First-principles data

With DFT-PBEsol, we obtain for Pt₃PdSi₄ (space group Pm) (-2% biaxial strain in the (010) plane) a DOS within ~0.2 eV of E_F of 0.219 states/eV per atom, a strain energy per atom of 7.989 meV atom⁻¹ and an average in-plane stress (σ_xx + σ_yy)/2 (tensile > 0) of -4.550 GPa.
Calculations on Ge₃Si₃N₈ (space group Imm2) with GLLB-SC yield a hole effective mass (harmonic mean over directions) of 0.674 m_e.
Calculations on NbW3S8 (space group P-6m2) with PBE+D3(BJ) yield an atomic volume of 17.7 Å³/atom.
With MACE-MPA-0 (machine-learned potential), we obtain for Cd₇S₅Se₂ (space group R3m) a bulk modulus B_0 of 47 GPa.
With DFT (LDA), we obtain for V₂S₃Te (space group Imm2) a DOS within ~0.4 eV of E_F of 0.759 states/eV per atom and a maximum local spin moment of 0.001 Bohr magnetons.
With DFT-PBEsol, we obtain for SrZn2PAs (space group P3m1) (remark: without LO-TO splitting) a highest phonon wavenumber at q = 0 (without LO–TO splitting) of 260 cm⁻¹.
Calculations on In3GaP4 (space group R3m) (-1% uniaxial strain along [0001]) with DFT-PBE yield a unit-cell edge length a of 4.145 angstrom, a c-axis length of 40.18 angstrom, a density ρ of 4.484 g/cm³, a ⟨d_NN⟩ of 2.498 angstrom, a shortest center-to-vertex distance in the Ga coordination polyhedron of 2.372 angstrom and a maximum first-shell Ga–neighbour separation r_max of 2.492 angstrom.
Calculations on Mo4S2Se3Te3 (space group Pm) (-0.75% uniaxial strain along [100]) with PBE+D3(BJ) yield a maximum first-shell Se–neighbour separation r_max of 2.627 angstrom and a mean strain normal to the load axis of 0.234 %.
With PW91, we obtain for Ge₃C (space group Cm) (remark: doubtful: it includes the strain energy of another functional's geometry) a formation energy from the elements of 0.46 eV/atom.
Calculations on AlCu (space group P1̄) (-1% uniaxial strain along [001]) with DFT-PBE yield a DOS within ~0.2 eV of E_F of 0.219 states/eV per atom, a strain energy per atom of 0.880 meV atom⁻¹ and a stress along the uniaxial loading direction (positive for tension) of -1.876 GPa.
With GFN1-xTB (tight binding), we obtain for ZrGeSi₄N₈ (space group Pm) (+2% uniaxial strain along [001]) a strain energy per atom of 1.834 meV atom⁻¹ and a stress along the uniaxial loading direction (positive for tension) of 2.467 GPa.
Calculations on ScAu₂ (space group P6/mmm) (at 3 GPa) with vdW-DF-cx yield a DOS within ~0.2 eV of E_F of 0.803 states/eV per atom and a Fermi velocity averaged over the Fermi surface of 4.389 10⁵ m/s.
With DFT-PBE, we obtain for InAl₆Sb₇ (space group R3m) a formation energy from the elements of -0.15 eV/atom.
Calculations on CoCu (space group Cmmm) with DFT-PBEsol yield an atomic volume of 11.0 Å³/atom.
Calculations on RuCoIrSi₆ (space group Imm2) with PET-OMat-S (machine-learned potential) yield a G_H of 60.78 GPa, an isotropic Young's modulus in the Voigt–Reuss–Hill (VRH) scheme of 162.7 GPa, a Poisson's ratio (Voigt–Reuss–Hill average) of 0.339, a longitudinal sound speed in the polycrystalline material of 6.084 km/s, a S-wave velocity of the polycrystalline material of 3.006 km/s and a θ_D^el of 414.1 K.
Calculations on HfGeSi₂Se₈ (space group P3m1) with DFT-PBE yield an atomic volume of 50.2 Å³/atom.
With DFT-PBEsol, we obtain for Y₂TaNbO₈ (space group C2) (+0.75% uniaxial strain along [001]) (remark: without LO-TO splitting) a highest phonon wavenumber at q = 0 (without LO–TO splitting) of 799 cm⁻¹.
With PET-OMat-S (machine-learned potential), we obtain for NiPtAg₂Au₄ (space group P4/mmm) an atomic volume of 16.8 Å³/atom.
With DFT-PBEsol, we obtain for Pb2HfSnO6 (space group Pmm2) an effective mass of electrons of 0.33 m_e.
With PW91, we obtain for TiTaNb₂N₄ (space group P4/mmm) (at 3 GPa) a DOS within ~0.2 eV of E_F of 0.446 states/eV per atom.
Calculations on ceria (CeO₂) (-0.5% biaxial strain in the (001) plane) with DFT-PBEsol yield a lowest zone-center optical phonon frequency (negative if imaginary) of 285.2 cm⁻¹, a mean high-frequency relative permittivity of 7.792, a directionally averaged long-wavelength refractive index of 2.791 and a Δn (n_e − n_o) of 0.011. When unstrained CeO2 (Fm-3m) is measured, the electronic permittivity is 5.31 (single crystal, transmissivity and reflectivity). When unstrained CeO2 (fluorite, Fm-3m) is measured, the refractive index is 2.1 (visible).
With DFT-PBEsol, we obtain for Y₂ScGaN₄ (space group R3m) a density ρ of 5.895 g/cm³, a ⟨d_NN⟩ of 2.286 angstrom, a unit-cell edge length a of 3.289 angstrom, a c-axis length of 31.44 angstrom and a ⟨d⟩ from the Ga site to its 6 NNs of 2.224 angstrom.
With DFT-PBE, we obtain for In (space group Pm3̄m) a DOS within ~0.2 eV of E_F of 0.557 states/eV per atom and a Fermi velocity averaged over the Fermi surface of 13.16 10⁵ m/s.
Calculations on WMo7N8 (space group P2/m) with SevenNet-0 (machine-learned potential) yield a G_H of 136.1 GPa and an isotropic Young's modulus in the Voigt–Reuss–Hill (VRH) scheme of 360.0 GPa.